First-principles data

Within HISS, Y$_{2}$LaMg$_{5}$ [I4/mmm] is found to have a N(E) within ~0.4 eV of E$_{F}$ of 0.550 states/eV per atom.
Within r2SCAN meta-GGA, a neutral Cr-on-vanadium antisite in Cr$_{3}$V$_{2}$ [I4/mmm] (25-atom supercell) is found to have a N(E) within ~0.4 eV of E$_{F}$ of 0.674 states/eV per atom.
Within GAM, Sn$_{2}$InPd$_{8}$ [Immm] is found to have a N(E) within ~0.4 eV of E$_{F}$ of 0.328 states/eV per atom.
Ga$_{2}$IrZr [Cmcm] was studied in GGA-PBEsol, where its N(E) within ~0.4 eV of E$_{F}$ equals 0.452 states/eV per atom.
A substitutional Pb impurity at the Sn site in SnCrO$_{2}$ [P6$_{3}$/mmc] (substitution level 1/8) was studied in HSE06 hybrid DFT, where its N(E) within ~0.4 eV of E$_{F}$ equals 0.105 states/eV per atom, its spin polarization near the Fermi level equals 2.58 %, its total spin moment m$_{s}$ of the cell equals 23.84 Bohr magnetons and its maximum atom-resolved spin moment equals 2.669 Bohr magnetons.
A neutral Hf-on-Ni antisite (site 2 of 3) in Ni$_{9}$Hf$_{2}$Ca [R$\bar{3}$m] (36-atom supercell) was studied in r2SCAN meta-GGA, where its N(E) within ~0.4 eV of E$_{F}$ equals 0.823 states/eV per atom, its total spin moment m$_{s}$ of the cell equals 0.000 Bohr magnetons and its maximum atom-resolved spin moment equals 0.000 Bohr magnetons.
Nb_{Mo} (q = 0) in Nb-Mo-Ag-Al compound Nb3Mo3AgAl [#146] (supercell size: 32 atoms) was studied in HSE06 hybrid DFT, where its N(E) within ~0.4 eV of E$_{F}$ equals 0.830 states/eV per atom.
Within optB88-vdW, a substitutional As impurity at the Ge site (next to 2 Ir and 2 Ni) in IrNi$_{3}$La$_{2}$Ge$_{4}$ [Cmm2] (substitution level 1/12) is found to have a N(E) within ~0.4 eV of E$_{F}$ of 0.677 states/eV per atom.
Within GGA-PBEsol, a substitutional Ag impurity at the Cd site in Cd$_{2}$RaSb$_{2}$ [P$\bar{3}$m1] (substitution level 1/12) is found to have a N(E) within ~0.4 eV of E$_{F}$ of 0.254 states/eV per atom.
Within r²SCAN+SOC, a neutral Al vacancy in La2Au2Al [P4/mbm] (30-atom cell) is found to have a N(E) within ~0.4 eV of E$_{F}$ of 0.675 states/eV per atom.
Fe$_{3}$Si [Fm$\bar{3}$m] was studied in r2SCAN meta-GGA, where its N(E) within ~0.4 eV of E$_{F}$ equals 0.734 states/eV per atom, its spin polarization near the Fermi level equals -42.15 % and its maximum atom-resolved spin moment equals 2.658 Bohr magnetons. In the lab, Fe3Si (Fm-3m) shows an ordered moment of 2.4 μB (for Fe).
A neutral vacant Sc site in InRu$_{3}$Sc$_{4}$ [P4/mmm] (32-atom supercell) was studied in GGA-PBEsol, where its N(E) within ~0.4 eV of E$_{F}$ equals 0.585 states/eV per atom.